PET-OMAD-S (machine-learned potential) predicts that AlSc2YN4 (space group P2/m) has a bulk modulus of 192 GPa.
GGA-PBE predicts that ZnCd3Se2Te2 (space group Cm) has a bulk modulus of 41 GPa.
LDA gives Zn2Hg2Se2TeS (space group R3m) a bulk modulus of 68 GPa.
SevenNet-l3i5 (machine-learned potential) predicts that Ni2Pd (space group P-3m1) has a bulk modulus of 174 GPa.
PET-MAD-S 1.6 (machine-learned potential) gives BiCs3As2F18 (space group P-3) a bulk modulus of 16 GPa.
MACE-MPA-0 (machine-learned potential) predicts that Zn8AuAg7 (space group Pm-3m) has a bulk modulus of 90 GPa.
PET-MAD-S 1.6 (machine-learned potential) gives MoWC (space group P3m1) a bulk modulus of 289 GPa.
PET-OMAD-S (machine-learned potential) predicts that CaMgC2N4 (space group C2/m) has a bulk modulus of 85 GPa.
SevenNet-l3i5 (machine-learned potential) gives MnCdS2 (space group Pmn2_1) a bulk modulus of 58 GPa.
MACE-MPA-0 (machine-learned potential) gives HfSiN2O (space group Cm) a bulk modulus of 96 GPa.
MACE-MPA-0+D3(BJ) (machine-learned potential) gives Zn3Be2O5 (space group Imm2) a bulk modulus of 151 GPa.
Measurements on TiCo (Pm-3m) find a bulk modulus of 154 GPa. r²SCAN gives TiCo (space group Pm-3m) a bulk modulus of 160 GPa.
MACE-MPA-0 (machine-learned potential) predicts that PdFe (space group R-3m) has a bulk modulus of 164 GPa.
PET-OMat-S (machine-learned potential) gives NbTe4 (space group P4/mcc) a bulk modulus of 27 GPa.
PET-OMat-S (machine-learned potential) predicts that Cd4P6ICl (space group C2) has a bulk modulus of 39 GPa.
PET-OMat-S (machine-learned potential) gives Sn2Si2CGe3 (space group Pm) a bulk modulus of 70 GPa.
SevenNet-l3i5 (machine-learned potential) gives Mn2ThGe2 (space group I4/mmm) a bulk modulus of 101 GPa.
PET-OMAD-S+D3(BJ) (machine-learned potential) gives Ga4In4S3Se5 (space group Pm) a bulk modulus of 36 GPa.
SevenNet-0 (machine-learned potential) gives TaRuO4 (space group Pmmm) a bulk modulus of 233 GPa.
GGA-PBE predicts that PdPtSi (space group I-4m2) has a bulk modulus of 184 GPa.
PET-OMAD-S (machine-learned potential) gives Pt2AgCu3 (space group Amm2) a bulk modulus of 174 GPa.
EAM (force field) gives NiPtPdCo (space group Pm) a bulk modulus of 208 GPa.
r²SCAN predicts that InAlN2 (space group P-4m2) has a bulk modulus of 173 GPa.
PET-MAD-S 1.6+D3(BJ) (machine-learned potential) gives Sn2NBr (space group Pmn2_1) a bulk modulus of 28 GPa.